Simulation summary

SCAN predicts that inverse Heusler Mn$_{2}$CoGe (+1% uniaxial strain along [001], other dimensions held) (remark: doubtful) has a density of states within about 0.2 eV of the Fermi level of 0.443 states/eV per atom, a mean Fermi velocity of 2.809 10⁵ m/s, a spin polarisation near the Fermi level of 95.82 % and a largest spin moment on one atom of 3.240 μB.

SevenNet-l3i5 (machine-learned potential) gives Pb2ZrHfO6 (space group I4mm) (remark: without LO-TO splitting) a top optical phonon of 780 cm-1.

PET-OMat-S (machine-learned potential) gives a sheet of Zn$_{2}$NBr (+2% biaxial strain in its plane) (remark: without LO-TO splitting) a top optical phonon of 583 cm-1.

r²SCAN predicts that orthorhombic ScPb$_{2}$BiO$_{6}$ (space group #38) has a volume of 14.7 Å³/atom.

r2SCAN+rVV10 gives orthorhombic Ba$_{3}$ZrTi$_{2}$O$_{9}$ (space group #25) (remark: doubtful) a hole mass (harmonic mean over directions) of 1.344 m_e.

GGA-PBEsol predicts that rhombohedral Li$_{4}$NbZn$_{3}$O$_{8}$ (space group #166) (remark: doubtful) has a density of states within about 0.4 eV of the Fermi level of 0.298 states/eV per atom.

DFT-LDA predicts that Pb2TiSnO6 (space group P4/mmm) has an energy of formation of -2.22 eV/atom.

PBE+D4 gives hexagonal CaIn$_{2}$AsP (space group #186) (remark: doubtful: the gap is so narrow that the bands may be inverted) a hole mass (harmonic mean over directions) of 0.065 m_e.

DFT-LDA gives monoclinic Ge$_{2}$Sb$_{2}$Te$_{5}$ (space group #8) an energy of formation of -0.05 eV/atom. As measured, Ge2Sb2Te5 (layered tetradymite-like, P-3m1) has a formation enthalpy of -96.16 kJ/mol (298 K, silver-saturated, extrapolated from 455-505 K, EMF of galvanic cells).

GGA-PBE gives tetragonal PbTiO$_{3}$ (space group #99) (remark: doubtful: it relaxed to a cell whose proportions differ from the given one's by over 8%) an energy of formation of -2.35 eV/atom. Experimentally, PbTiO3 (P4mm) has a formation enthalpy of -1198.7 kJ/mol (macedonite, 298.15 K).

HSE06@PBE predicts that MgZn2O3 (space group I-4m2) (+1% biaxial strain in the (100) plane) has a calculated band gap of 3.17 eV. In the lab, MgZn2O3 (alloy, P63mc) shows a band gap of 3.99 eV (film, optical transmission).

r2SCANh gives tetragonal HfTiO$_{4}$ (space group #113) a calculated smallest direct gap of 3.780 eV.

GGA-PBE gives MoSi2-type Hf2Cu (space group I4/mmm) a density of states within about 0.2 eV of the Fermi level of 0.508 states/eV per atom and a mean Fermi velocity of 3.711 10⁵ m/s.

SevenNet-l3i5 (machine-learned potential) predicts that tetragonal Ba$_{2}$GaSbO$_{6}$ (space group #123) has a volume of 13.9 Å³/atom.

LDA+SOC gives trigonal HfTe$_{2}$ (space group #164) a density of states within about 0.2 eV of the Fermi level of 0.319 states/eV per atom and a mean Fermi velocity of 5.084 10⁵ m/s.

PET-OMAD-S (machine-learned potential) predicts that CsCl-type PdLi (space group Pm-3m) (+2% biaxial strain in the (001) plane, other dimensions held) (remark: without LO-TO splitting) has a top optical phonon of 370 cm-1.